Computed values

[DFT (PBE)] LuOs3B2 in P6/mmm: average DOS within approximately ±0.2 eV of the Fermi level = 0.528 states/eV per atom
[DFT (PBEsol)] AlB2-type titanium diboride in P6/mmm, No. 191, +3.38% [0001]/[1-100] shear strain: average DOS within approximately ±0.2 eV of the Fermi level = 0.124 states/eV per atom, total energy per atom referenced to zero strain = 8.230 meV/atom, σ_shear = 9.325 GPa
[r2SCAN meta-GGA] hexagonal Ni (nickel) in P6/mmm, No. 191: average DOS within approximately ±0.2 eV of the Fermi level = 1.402 states/eV per atom, mean Fermi velocity ⟨vF⟩ = 2.021 10⁵ m/s, spin polarisation in the vicinity of the Fermi level = -79.36 %, largest local spin magnetic moment μ_spin = 0.714 μB [experimental value: Ni (Fm-3m): ordered moment 0.6 μB (for Ni, reduced to saturation at 0 K)]
[DFT (PBEsol)] tetragonal V4HfN5 in I4/m, No. 87: average DOS within approximately ±0.2 eV of the Fermi level = 0.531 states/eV per atom
[DFT (PBE)] calcite-type VBO3 in R-3c, +1% biaxial strain in the (0001) plane, other dimensions held: average DOS within approximately ±0.2 eV of the Fermi level = 0.449 states/eV per atom, spin polarisation in the vicinity of the Fermi level = 100 %, largest local spin magnetic moment μ_spin = 1.613 μB, total energy per atom referenced to zero strain = 2.839 meV/atom, average in-plane normal stress (+ tensile, − compressive) = 5.013 GPa
[r²SCAN+rVV10] WC-type molybdenum mononitride: average DOS within approximately ±0.2 eV of the Fermi level = 0.516 states/eV per atom, mean Fermi velocity ⟨vF⟩ = 6.599 10⁵ m/s
[optB88-vdW] PtPd3Ni2Si3 in Amm2, +2% uniaxial strain along [001], other dimensions held: average DOS within approximately ±0.2 eV of the Fermi level = 0.216 states/eV per atom
[DFT (PBE)] PdNi5 in P-6m2: average DOS within approximately ±0.2 eV of the Fermi level = 2.092 states/eV per atom, spin polarisation in the vicinity of the Fermi level = -82.24 %, largest local spin magnetic moment μ_spin = 0.723 μB
[DFT (PBE)] MnNiAl in P63/mmc, -1% uniaxial strain along [1-100]: average DOS within approximately ±0.2 eV of the Fermi level = 0.654 states/eV per atom, spin polarisation in the vicinity of the Fermi level = -44.36 %, largest local spin magnetic moment μ_spin = 2.973 μB, total energy per atom referenced to zero strain = 0.928 meV/atom, uniaxial stress (tension positive) = -2.227 GPa
[DFT (PBEsol)] C49 titanium disilicide in Cmcm, No. 63, ε_biax = +0.75% in the (001) plane (remark: doubtful: the average over energy may be far from the value at the Fermi level itself, and can even change the other way): average DOS within approximately ±0.2 eV of the Fermi level = 0.268 states/eV per atom
[WC] β′-AgZn in Pm-3m, -0.5% uniaxial strain along [111]: average DOS within approximately ±0.2 eV of the Fermi level = 0.250 states/eV per atom, mean Fermi velocity ⟨vF⟩ = 14.01 10⁵ m/s
[DFT (PBEsol)] hexagonal Al6CuNi in P-6m2, No. 187: average DOS within approximately ±0.2 eV of the Fermi level = 0.492 states/eV per atom
[DFT (PBE)] In3Sb in Pmm2, -2.4% biaxial strain in the (100) plane (remark: doubtful): average DOS within approximately ±0.2 eV of the Fermi level = 0.488 states/eV per atom, mean Fermi velocity ⟨vF⟩ = 7.473 10⁵ m/s, total energy per atom referenced to zero strain = 7.947 meV/atom
[SCAN] orthorhombic WNbCN in Pmma, No. 51: average DOS within approximately ±0.2 eV of the Fermi level = 0.202 states/eV per atom
[LDA (VWN)] TiNiAl2 in Fm-3m, at 4.5 GPa: average DOS within approximately ±0.2 eV of the Fermi level = 1.013 states/eV per atom, mean Fermi velocity ⟨vF⟩ = 2.096 10⁵ m/s
[DFT (PBE)] LaLuTe6, freestanding sheet, +0.75% in-plane biaxial strain (remark: doubtful): average DOS within approximately ±0.2 eV of the Fermi level = 0.278 states/eV per atom
[DFT (PBE)] HfSnS4 in Cmmm, at 0.5 GPa: average DOS within approximately ±0.2 eV of the Fermi level = 0.072 states/eV per atom
[DFT-LDA] tetragonal MoSiC2 in P-4m2, No. 115, ε_biax = +1% in the (001) plane: average DOS within approximately ±0.2 eV of the Fermi level = 0.655 states/eV per atom, mean Fermi velocity ⟨vF⟩ = 3.991 10⁵ m/s, total energy per atom referenced to zero strain = 1.968 meV/atom, average in-plane normal stress (+ tensile, − compressive) = 2.669 GPa
[DFT (PBEsol)] YNbCoAu in Amm2, at 3 GPa: average DOS within approximately ±0.2 eV of the Fermi level = 0.526 states/eV per atom, mean Fermi velocity ⟨vF⟩ = 3.416 10⁵ m/s
[DFT (PBEsol)] tetragonal NiCo4Fe5 in P4/mmm, No. 123: average DOS within approximately ±0.2 eV of the Fermi level = 0.948 states/eV per atom, spin polarisation in the vicinity of the Fermi level = -69.83 %, largest local spin magnetic moment μ_spin = 2.713 μB
[DFT (PBE)] tetragonal ordered W0.5Mo0.5O3 in P4/mmm, No. 123, at p = 7.5 GPa (remark: doubtful): average DOS within approximately ±0.2 eV of the Fermi level = 0.063 states/eV per atom
[DFT (PBE)] Ta3Nb3Sn2 in Pmm2: average DOS within approximately ±0.2 eV of the Fermi level = 1.161 states/eV per atom
[r2SCAN meta-GGA] monoclinic Al2VTaSc2As2 in Pm, No. 6, at p = 6 GPa: average DOS within approximately ±0.2 eV of the Fermi level = 0.272 states/eV per atom
[r2SCAN meta-GGA] tetragonal SnTaSr2O6 in P4/mmm, No. 123 (remark: doubtful): average DOS within approximately ±0.2 eV of the Fermi level = 0.178 states/eV per atom
[DFT (PBE)] trigonal Si3CSn2 in P3m1, No. 156, at p = 4 GPa: average DOS within approximately ±0.2 eV of the Fermi level = 0.304 states/eV per atom
[DFT-LDA] rhombohedral GaInNAs in R3m, No. 160, ε_biax = +1% in the (11-20) plane: average DOS within approximately ±0.2 eV of the Fermi level = 0.311 states/eV per atom, total energy per atom referenced to zero strain = 1.503 meV/atom, average in-plane normal stress (+ tensile, − compressive) = 1.201 GPa
[DFT-LDA] monoclinic CoHgPt2O4 in P2/m, No. 10 (remark: doubtful): average DOS within approximately ±0.2 eV of the Fermi level = 0.605 states/eV per atom
[MS2] orthorhombic TaZrGe2 in Pmm2, No. 25: average DOS within approximately ±0.2 eV of the Fermi level = 0.453 states/eV per atom
[DFT (PBE)] orthorhombic PbRuS4 in Cmmm, No. 65, at p = 2.5 GPa: average DOS within approximately ±0.2 eV of the Fermi level = 1.009 states/eV per atom
[DFT-LDA] tetragonal PtCo6Mn in P4/mmm, No. 123, ε_biax = +1.5% in the (100) plane (remark: doubtful: the average over energy may be far from the value at the Fermi level itself, and can even change the other way): average DOS within approximately ±0.2 eV of the Fermi level = 1.706 states/eV per atom, spin polarisation in the vicinity of the Fermi level = -7.53 %
[optB88-vdW] Nb2AsP in Imm2, +3% uniaxial strain along [010], other dimensions held: average DOS within approximately ±0.2 eV of the Fermi level = 0.207 states/eV per atom, total energy per atom referenced to zero strain = 12.90 meV/atom, uniaxial stress (tension positive) = 7.832 GPa
[WC] orthorhombic ordered Cr2Ga0.5Al0.5B2 in Cmmm, No. 65: average DOS within approximately ±0.2 eV of the Fermi level = 0.552 states/eV per atom